Computed values

crystal; symmetry; lab value; functional; remark; result
half-Heusler TiNiSn; #216; a = 5.94 Å (half-Heusler); r2SCANh; -; unit-cell parameter a 5.885 Å
rubidium iron molybdenum oxide RbFeMo₂O₈; #164; a = 5.69, c = 7.48 Å; HSEsol; -; "unit-cell parameter a 5.656 Å; length of lattice vector c 7.457 Å"
B2 ZrCo; Pm-3m; a = 3.181 Å (CsCl type); revPBE; -; unit-cell parameter a 3.216 Å
iron molybdenum oxide Fe₂Mo₃O₈; #186; a = 5.773, c = 10.054 Å (hexagonal kamiokite, paramagnetic, 300 K, powder X-ray diffraction refinement); revPBE; -; "unit-cell parameter a 5.840 Å; length of lattice vector c 10.061 Å"
B2 ScAu; -; a = 3.369 Å (experimental lattice constant quoted from earlier work); PBE+D3; -; unit-cell parameter a 3.358 Å
Ag7PbP3S12; P21/c; -; AM05; -; "unit-cell parameter a 10.755 Å; b lattice parameter 9.858 Å; length of lattice vector c 21.176 Å; lattice parameter β 119.17 degrees"
Y2Mo4O15; P21/c; a = 6.811, b = 9.583, c = 10.512 Å (monoclinic, single crystal, 293 K, single-crystal X-ray diffraction, on the paper's own axes); PBE+D3; D3 may have made this false; "unit-cell parameter a 6.840 Å; b lattice parameter 9.617 Å; length of lattice vector c 10.565 Å; lattice parameter β 105.42 degrees"
sodium boride NaB₁₅; #74; a = 5.847, b = 10.298, c = 8.415 Å (diffraction, on the paper's own axes); LDA; -; "unit-cell parameter a 5.766 Å; b lattice parameter 10.178 Å; length of lattice vector c 8.289 Å"
PtPb; P63/mmc; a = 4.26, c = 5.47 Å (B8_1); vdW-DF-cx; -; "unit-cell parameter a 4.311 Å; length of lattice vector c 5.494 Å"
Heusler-type Mn₃Si; -; a = 5.722 Å (cubic DO3 (ordered Fe3Al type), powder X-ray diffraction); MS2; -; unit-cell parameter a 5.577 Å
CdI2-type TiCl₂; -; a = 3.561, c = 5.875 Å; r2SCAN0; -; "unit-cell parameter a 3.721 Å; length of lattice vector c 6.075 Å"
yttrium boride YB₄; #127; a = 7.099 Å (UB4 type, single crystal, 298 K); RPBE; -; "unit-cell parameter a 7.148 Å; length of lattice vector c 4.049 Å"
o-Ni₄B₃; -; a = 11.954, b = 2.982, c = 6.568 Å (diffraction, on the paper's own axes); PBE; -; "unit-cell parameter a 11.965 Å; b lattice parameter 3.001 Å; length of lattice vector c 6.581 Å"
Th3Si2; P4/mbm; a = 7.841, c = 4.166 Å (tetragonal); vdW-DF2; -; "unit-cell parameter a 8.066 Å; length of lattice vector c 4.265 Å"
HgCr2Se4; Fd-3m; a = 10.753 Å (cubic); SCAN; -; unit-cell parameter a 10.787 Å
Al2SiO4(OH)2; Pnma; -; vdW-DF-cx; -; "unit-cell parameter a 9.000 Å; b lattice parameter 8.555 Å; length of lattice vector c 4.677 Å"